Computed values

According to HSEsol, paraelectric lithium niobate has a calculated min. direct gap of 3.869 eV. Measurements on LiNbO3 (R3c) find a smallest direct gap of 3.9 eV (single crystal, 298 K, direct transition).

At the DFT (LDA) level, tetragonal germanium disulfide (#122) (-1.5% equibiaxial strain in (110), other strain components zero) shows a calculated min. direct gap of 2.414 eV.

At the HSE06@PBE level, wurtzite cadmium sulfide (external pressure of 2 GPa) shows a calculated min. direct gap of 2.088 eV. As measured, CdS (greenockite, P63mc) at ambient pressure has a band gap of 2.4 eV.

At the SCAN level, hexagonal cesium platinide (#194) shows a calculated min. direct gap of 2.027 eV.

According to DFT-PBE, trigonal Lu2Ge2O5 (#164) (external pressure of 3 GPa) has a calculated min. direct gap of 0.898 eV.

At the WC level, a sheet of GaN shows a calculated min. direct gap of 2.592 eV.

According to DFT (LDA), rock-salt CsCl (Fm-3m) (at 1.5 GPa) has a calculated min. direct gap of 4.779 eV. In experiments on CsCl (Pm-3m) at ambient pressure, the band gap is 8.3 eV.

At the DFT-PBEsol level, alpha-quartz GeO2 (P3221) shows a calculated min. direct gap of 3.413 eV. Experiment gives it a band gap of 6.6 eV (hexagonal, quartz type).

According to GW (G0W0@PBE), wurtzite gallium phosphide (under +3.6% shear between [11-20] and [0001]) has a calculated min. direct gap of 1.959 eV. In the lab, GaP (P63mc) shows a band gap of 2.19 eV (nanostructure, film, 10 K, photoluminescence excitation).

According to DFT (LDA), Au2GaAlS4 (I-4) (at 1.5 GPa) has a calculated min. direct gap of 0.454 eV.

At the PBE+D3(BJ) level, a 2D slab of ordered CuGaS0.5Se1.5 (remark: doubtful: the gap is so narrow that the bands may be crossed or inverted) shows a calculated min. direct gap of 0.234 eV.

At the DFT-PBE level, 4H-silicon carbide (#186) (relaxed from P63mc) shows a calculated min. direct gap of 3.353 eV. In the lab, SiC (cubic, F-43m) shows a smallest direct gap of 6.0 eV (300 K).